DFT results

With GGA-PBEsol, we obtain for Y2Mo10Rh3 [I4/mmm] a formation energy per atom of -0.14 eV atom⁻¹.

Calculations on Sr₂RuIr₄B₄ [No. 69] with r²SCAN yield a calculated density of 11.37 g cm⁻³, an E_coh of 6.28 eV atom⁻¹ and a DOS(EF) of 0.421 per eV per atom.

With r²SCAN, we obtain for HP3-SiS₂ a highest Γ-point phonon frequency without LO–TO splitting of 546 cm-1, a dominant Raman peak position (120–400 cm⁻¹ window) of 315 cm-1, a Raman scattering efficiency of the strongest peak in the 120–400 cm⁻¹ range of 852.2 10⁻⁹ per cm and steradian, a total Raman scattering efficiency in the 120–400 cm⁻¹ range (excluding LO modes) of 1250.5 10⁻⁹ per cm and steradian and an integrated intensity of the strongest Raman peak between 120 and 400 cm⁻¹ relative to the whole spectrum of 66 %. Experiment gives SiS2 (bulk chain structure of edge-sharing tetrahedra, Ibam) a highest zone-centre phonon of 630 cm⁻¹ (Raman).

Calculations on NaNbTe₂ [No. 187] with r²SCAN+rVV10 yield a calculated density of 6.07 g cm⁻³ and an E_coh of 3.96 eV atom⁻¹.